Q: What does r2SCAN+rVV10 give for the MgCuSb(112) surface in I-4c2 (remark: may be polar)?
A: The surface energy is 0.8 J/m^2.

Task: estimate the r2SCAN result for the (0001) surface of BaSn2Sb2 in R-3m.
Answer: surface energy 0.2 J/m^2

Q: What does r2SCAN+rVV10 give for PbSe4 in P1?
A: The mean atomic volume is 29 Å^3/atom.

Task: estimate the r2SCANh result for NaAsP2S6 in P1.
Answer: computed smallest valence-to-conduction band separation at the same k-point 3.04 eV, theoretical density 2.40 g/cm3 and decomposition energy (negative if stable) 28 meV/atom

Task: estimate the HSEsol result for ordered CuBSe1.5S0.5 in Pmn21.
Answer: net magnetic moment μ 0.0 μ_B/atom

Task: estimate the Boltzmann equation in r2SCAN result for LiAlO2 in I-42d (temperature: 300).
Answer: average lattice thermal conductivity at 300 K (r2SCAN) 30.1 W/(m K), minimum principal component of κph(300 K) from the BTE at the r²SCAN level 26.32 W/(m K), r2SCAN Boltzmann-transport lattice thermal conductivity anisotropy (highest/lowest direction) at 300 K 1.43, mean ratio of phonon line width to phonon frequency at 300 K (DFT-BTE, r2SCAN) 0.70 % and Wigner coherence term as a fraction of the total lattice thermal conductivity at 300 K (r2SCAN, Boltzmann transport) 2.00 %
In experiments on LiAlO2 (P41212), the thermal conductivity is 13.5 W/(m K) (300 K, experimental value quoted from Ortiz et al.).

Q: What does r2SCAN give for the FeZn3(11-20) surface in P63/mmc?
A: The surface energy is 1.3 J/m^2.

Task: estimate the r2SCAN's bands fitted to HSE06's (with spin-orbit coupling) result for ordered Sn0.5Ge0.5Te in R3m (temperature: 600, bands: hse06, carriers: holes, doping: 19).
Answer: electronic band gap used (HSE06 hybrid functional, spin-orbit effects included) 0.41 eV

Task: estimate the r2SCAN result for Au4Zn3Al in R-3m.
Answer: net magnetic moment μ 0.0 μ_B/atom

Task: estimate the r2SCAN result for PbPt2S3 in P41212 (temperature: 300).
Answer: lattice contribution to the c-axis thermal conductivity at 300 K from Boltzmann transport theory at the r2SCAN level 1.79 W/(m K)

Task: estimate the r2SCAN+U result for VO in Pmmn.
Answer: bulk elastic modulus 180 GPa

Q: What does r2SCAN give for Ni3ZnGaGe in P-6m2?
A: The theoretical density is 7.68 g/cm3, the crystal binding energy relative to isolated atoms is 3.95 eV atom⁻¹ and the total density of states (TDOS) at EF is 0.496 per eV per atom.

Q: What does r2SCAN give for the FeAl(101) surface in P4/mmm?
A: The surface energy is 1.6 J/m^2.

Q: What does r2SCAN give for the Ti3W4C7(10-14) surface in R-3m?
A: The electron work function is 4.1 eV.

Q: What does r2SCAN give for the hR24-WB3(10-11) surface in R-3m?
A: The electron work function is 6.0 eV.

Q: What does r2SCAN+rVV10 give for (SF3)(BF4) in P63mc?
A: The bulk elastic modulus is 13 GPa.

Q: What does r2SCAN give for BeTe in R3m?
A: The computed smallest valence-to-conduction band separation at the same k-point is 3.41 eV.
Measurements on BeTe (zinc blende, F-43m) find a smallest direct gap of 4.1 eV (300 K, optical reflection).

Q: What does r2SCAN give for the KHg2AlTe4(010) surface in C2221?
A: The ionization potential (IP) is 4.7 eV.

Task: estimate the r2SCAN+rVV10 result for the Hf10CuGa2Sb5(13-2) surface in Cm.
Answer: surface energy 1.8 J/m^2

Q: What does HSE06 give for InGe2SbTe6 in R3?
A: The computed smallest valence-to-conduction band separation at the same k-point is 1.46 eV.

Task: estimate the r2SCAN result for beta-MoSi2 in P6222.
Answer: formation energy -0.4 eV atom⁻¹
Experiment gives MoSi2 (I4/mmm) a formation enthalpy of -132 kJ/mol (298 K, Knudsen effusion).

Q: What does r2SCAN+rVV10 give for Ca2Sc6S9 in P-31m?
A: The reflectance contrast between polarisations at 633 nm is 40 points.

Q: What does r2SCAN give for Cs3Ge in P1?
A: The bulk elastic modulus is 3 GPa.

Q: What does HSE06 give for Cu2ZnNiO4 in C2/m?
A: The maximum phonon frequency ω_max at Γ (HSE06, no NAC) is 616 cm-1, the band strength A of the most intense infrared absorption with the HSE06 hybrid functional is 1533 km/mol per formula unit, the total IR intensity per unit volume (HSE06) is 56.65 km/mol per Å³, the strongest IR line intensity normalized to the sum of all IR intensities, calculated with HSE06 is 35 % and the position of the strongest IR peak (HSE06) is 443 cm-1.